{"compound": "CoPt₇", "space_group": "Fm3̄m, no. 225", "method": "MEAM (force field)", "volume per atom [Å3/atom]": 14.7}
{"compound": "Ti3MoZn2", "space_group": "Cmmm", "method": "r²SCAN", "average DOS within approximately ±0.4 eV of the Fermi level [states/eV per atom]": 0.825, "arithmetic mean of the Voigt and Reuss shear moduli [GPa]": 49.45, "E_Hill [GPa]": 132.3, "Poisson's ratio (Voigt–Reuss–Hill average)": 0.337, "polycrystalline P-wave velocity [km/s]": 5.515, "transverse elastic wave velocity in the polycrystal [km/s]": 2.733}
{"compound": "ordered PbS₀.₆Se₀.₄", "space_group": "I4/mmm, no. 139", "system": "(110)-oriented surface, 12.0 Å film", "method": "rev-vdW-DF2", "ionization potential (IP) [eV]": 4.52}
{"compound": "Hg2Zn6S5Se3", "space_group": "R3m", "system": "neutral S vacancy (site 1 of 5), 48-atom cell, from the pure elements", "method": "GGA-PBEsol", "E_form [eV]": 0.88}
{"compound": "Ba₂PdCuN", "space_group": "P4/mmm, no. 123", "method": "r²SCAN", "cell parameter a [Å]": 5.658, "c [Å]": 3.680}
{"compound": "CdCl2-type NiO₂", "method": "LDA", "remark": "doubtful: it relaxed to a cell whose proportions differ from the given one's by over 8%", "volume per atom [Å3/atom]": 9.3}
{"compound": "Ga₇P₃As₃Sb", "space_group": "Cm, no. 8", "system": "neutral Ga monovacancy (site 6 of 7), 42-atom cell", "method": "HSE06", "remark": "doubtful", "net spin magnetic moment per cell [μB]": 1, "maximum local spin moment [μB]": 0.314}
{"compound": "Sr₆RhSb₂", "space_group": "P6̄2m, no. 189", "system": "(101̄0)-oriented surface, 22.5 Å film", "method": "GGA-PBEsol", "work function [eV]": 2.53}
{"compound": "ordered In₀.₂Al₀.₈P", "space_group": "I4̄, no. 82", "method": "PET-OMat-S (machine-learned potential)", "remark": "without LO-TO splitting", "ω_max(Γ) [cm^-1]": 426}
{"compound": "BaCoSe₂O₈", "space_group": "R3̄, no. 148", "system": "S-for-O substitution (4-fold site), 1 in 24", "method": "r2SCAN+rVV10", "net spin magnetic moment per cell [μB]": 9, "maximum local spin moment [μB]": 2.660}
{"compound": "MnFeCo₅", "space_group": "P2/m, no. 10", "method": "SOGGA", "remark": "doubtful: it includes the strain energy of another functional's geometry", "Mn₂Co₅–Fe₂Co₅ mixing energy (R3̄m endmembers as reference) [meV atom⁻¹]": -11.36}
{"compound": "Mn3N2", "space_group": "R-3c", "system": "(0001) surface, 6.8 Å film", "method": "MS-B86bl", "magnetization M [Bohr magnetons per atom]": 1.16}
{"compound": "Mg7InSn2", "space_group": "I4/mmm", "system": "(100) surface, 9.6 Å film", "method": "WC", "calculated band gap [eV]": 0.00}
{"compound": "CoNi₂Cu₂", "space_group": "P3̄m1, no. 164", "system": "Mn-for-Co substitution, 1 in 7", "method": "PBEsol+DMFT", "largest persistent d-electron local moment in the paramagnet [μB]": 3.297, "instantaneous d-shell moment (maximum over sites) [μB]": 3.512}
{"compound": "KIrS2", "space_group": "P-3m1", "system": "(11-20) surface, 14.7 Å film", "method": "HSE12+SOC", "calculated minimum direct band gap [eV]": 1.822}
{"compound": "MoAl₅", "space_group": "C2/c, no. 15", "system": "Fe-for-Al substitution (next to 9 Al and 3 Mo), 1 in 30", "method": "GGA-PBEsol", "average DOS within approximately ±0.4 eV of the Fermi level [states/eV per atom]": 0.273, "near-EF spin polarization [%]": -15.67, "net spin magnetic moment per cell [μB]": 2.614, "maximum local spin moment [μB]": 2.110}
{"compound": "kesterite CuAgZnSnS₄", "method": "revTPSS", "remark": "doubtful: the gap is so narrow that the bands may be crossed or inverted", "calculated band gap [eV]": 0.12, "measured": "CuAgZnSnS4 (I-4): band gap 1.57 eV (film, reflectance)"}
{"compound": "Ni₂ZrGe₂", "space_group": "I4/mmm, no. 139", "system": "(100)-oriented surface, 7.6 Å film", "method": "BEEF-vdW", "average DOS within approximately ±0.2 eV of the Fermi level [states/eV per atom]": 0.985}
{"compound": "Ag₃TeSe₃Br", "space_group": "R3m, no. 160", "method": "HSE06", "calculated width of the largest electronic gap close to EF [eV]": 1.646, "calculated HOMO-LUMO gap [eV]": 1.646}
{"compound": "Ag₄TeO₅", "space_group": "I4/m, no. 87", "method": "HSE06", "remark": "doubtful: it includes the strain energy of another functional's geometry", "formation energy from the elements [eV/atom]": -0.40}
{"compound": "LaYBi₂", "space_group": "R3̄m, no. 166", "system": "neutral Li at an interstitial site, 28-atom cell, from the pure elements", "method": "N12", "remark": "doubtful: it includes the strain energy of another functional's geometry", "E_form [eV]": -0.12}
{"compound": "florenskyite (TiFeP)", "method": "optB88-vdW", "average DOS within approximately ±0.4 eV of the Fermi level [states/eV per atom]": 0.725}
{"compound": "zinc blende AlP", "space_group": "F4̄3m, no. 216", "method": "optB88-vdW", "arithmetic mean of the Voigt and Reuss shear moduli [GPa]": 46.72, "E_Hill [GPa]": 117.3, "stiffness matrix element C11 [GPa]": 121.8, "stiffness matrix element C12 [GPa]": 58.81, "stiffness matrix element C44 [GPa]": 60.85, "Poisson's ratio (Voigt–Reuss–Hill average)": 0.255}
{"compound": "CrAl₂", "space_group": "I4₁/amd, no. 141", "system": "(001)-oriented surface, 17.3 Å film", "method": "r²SCAN", "average DOS within approximately ±0.2 eV of the Fermi level [states/eV per atom]": 0.409, "near-EF spin polarization [%]": -1.74, "maximum local spin moment [μB]": 3.596}
{"compound": "GeO", "space_group": "Imm2", "system": "sheet, 4 layers", "method": "rVV10", "cleavage energy [J m-2]": 0.19}
{"compound": "FeNiCu2", "space_group": "P4mm", "system": "(110) surface, 7.1 Å film", "method": "LDA", "work function [eV]": 4.91}
{"compound": "Zr6FeCo5", "space_group": "Cmmm", "system": "(010) surface, 6.7 Å film", "method": "HISS", "magnetization M [Bohr magnetons per atom]": 0.42}
{"compound": "Sc₂Mn₃Zn₂Cd₂", "space_group": "Fmm2, no. 42", "method": "HISS", "remark": "doubtful: it includes the strain energy of another functional's geometry", "Sc₂Mn₃Zn₄–Sc₂Mn₃Cd₄ mixing energy (Fmmm endmembers as reference) [meV atom⁻¹]": 431.4}
{"compound": "Pt₅Zn₄Ga", "space_group": "P4/mmm, no. 123", "method": "GGA-PBEsol", "remark": "without LO-TO splitting", "ω_max(Γ) [cm^-1]": 228}
{"compound": "Pd₆SnBi₂", "space_group": "Cm, no. 8", "method": "BLYP", "average DOS within approximately ±0.4 eV of the Fermi level [states/eV per atom]": 0.385}
{"compound": "UHg₂", "space_group": "P6/mmm, no. 191", "system": "(112̄0)-oriented surface, 12.7 Å film", "method": "GGA-PBEsol", "average DOS within approximately ±0.2 eV of the Fermi level [states/eV per atom]": 1.813, "near-EF spin polarization [%]": 59.38, "maximum local spin moment [μB]": 2.608}
{"compound": "CdZrF₆", "space_group": "Fm3̄m, no. 225", "system": "(001)-oriented surface, 16.9 Å film", "method": "GAM", "ionization potential (IP) [eV]": 9.73}